Calculated properties

DFT (r2SCAN) gives Ni3Pd3SiAs2 (space group P-62m) a density of 9.29 g/cm³, a cohesive energy of 4.50 eV/atom and a states at Fermi level of 0.62 per eV per atom.
r²SCAN+rVV10 gives DyBi2O4Cl (space group P4/mmm) a volume of 16.4 Å³ per atom. Experimentally, DyBi2O4Cl (P4/mmm) has a volume of 16.52 Å³/atom (diffraction).
DFT (r2SCAN) gives NaCuPdBr6 (space group R3) a volume of 27.2 Å³ per atom.
hybrid DFT (HSE06) predicts that BiBr3 (space group C2/m) has a calculated least direct gap of 3.49 eV.